DFT (r2SCAN) predicts that the $\mathrm{N_{O}}$ defect (site 4 of 4) in ZnSiO$_{3}$ (zinc metasilicate) [Imm2] (5.56% N doping) has a net spin magnetic moment per cell of 1 μ_B and a highest spin moment of any atom of 0.535 μ_B. HSEsol gives the $\mathrm{N_{C}}$ defect (site 6 of 6) in SnSi$_{5}$C$_{6}$ [P3m1] (site fraction 1/24) (remark: doubtful) a net spin magnetic moment per cell of 0.500 μ_B and a highest spin moment of any atom of 0.007 μ_B. r²SCAN+rVV10 gives the (001) surface of W2MoSi6 [C222] (13.3 Å film) (remark: doubtful: it includes the strain energy of another functional's geometry) a specific surface energy of 2.38 J/m2. Experimentally, undoped Sr2ZnMoO6 (I4/m) has a band gap of 2.7 eV (powder, diffuse reflectance). HSE06+D3(BJ) predicts that the $\mathrm{W_{Mo}}$ defect in double perovskite Sr$_{2}$ZnMoO$_{6}$ [I4/m] (site fraction 1/4) has a calculated maximum gap around the Fermi energy of 3.750 eV and a calculated E$_{gap}$ (HOMO-LUMO) of 3.750 eV.